Computed values

In experiments on LiMnO2 (Pmmn), the formation enthalpy is -839.4 kJ/mol, or -2.175 eV/atom (powder, 300 K).
Task: estimate the r²SCANh result for LiMnO2 (lithium manganese dioxide) (Pmmn, orthorhombic).
Answer: formation energy -2.21 eV/atom

Q: What does r²SCAN+U give for NiCu3O5 (P-1, triclinic)?
A: The formation energy is -0.79 eV/atom.

Q: What does r2SCAN meta-GGA give for La3SrAs3 (R3c, rhombohedral) (spin polarisation off)?
A: The formation energy is -1.50 eV/atom.

Task: estimate the r2SCAN meta-GGA result for PdIr2Ge (Cm, monoclinic).
Answer: formation energy -0.22 eV/atom

Task: estimate the r2SCAN meta-GGA result for Sr5GeAs2 (Pnma).
Answer: formation energy -1.08 eV/atom

Task: estimate the r2SCAN meta-GGA result for Ti5Ge (P2_1/m, monoclinic).
Answer: formation energy -0.29 eV/atom

Q: What does r2SCAN meta-GGA give for MnTiGe (P-62m, hexagonal)?
A: The formation energy is -0.58 eV/atom.

Task: estimate the r²SCAN+rVV10 result for Fe2NbIn (P3m1).
Answer: formation energy 0.17 eV/atom

Q: What does r2SCAN meta-GGA give for Zn3Fe2GeS8 (Pc)?
A: The formation energy is -0.66 eV/atom.

Q: What does DFT (PBEsol) give for Os5Mn4Tc (P4/mmm, tetragonal)?
A: The formation energy is 0.06 eV/atom.

Task: estimate the r²SCAN+rVV10 result for SiS3 (P2_1/c, monoclinic).
Answer: formation energy -0.48 eV/atom

Task: estimate the r²SCAN+U result for MnCuNaGeO4 (I-4, tetragonal).
Answer: formation energy -1.69 eV/atom

Q: What does r²SCAN+rVV10 give for GaC3N5 (Pm, monoclinic)?
A: The formation energy is -0.09 eV/atom.

Q: What does r2SCAN meta-GGA give for Bi2Ag3RbCs2 (R-3m, rhombohedral)?
A: The formation energy is -0.32 eV/atom.

Q: What does r2SCAN meta-GGA give for GaCo2B (Amm2, orthorhombic)?
A: The formation energy is -0.13 eV/atom.

Task: estimate the r2SCAN meta-GGA result for ordered Sr0.6Ca0.4O (Cmmm, orthorhombic).
Answer: formation energy -2.96 eV/atom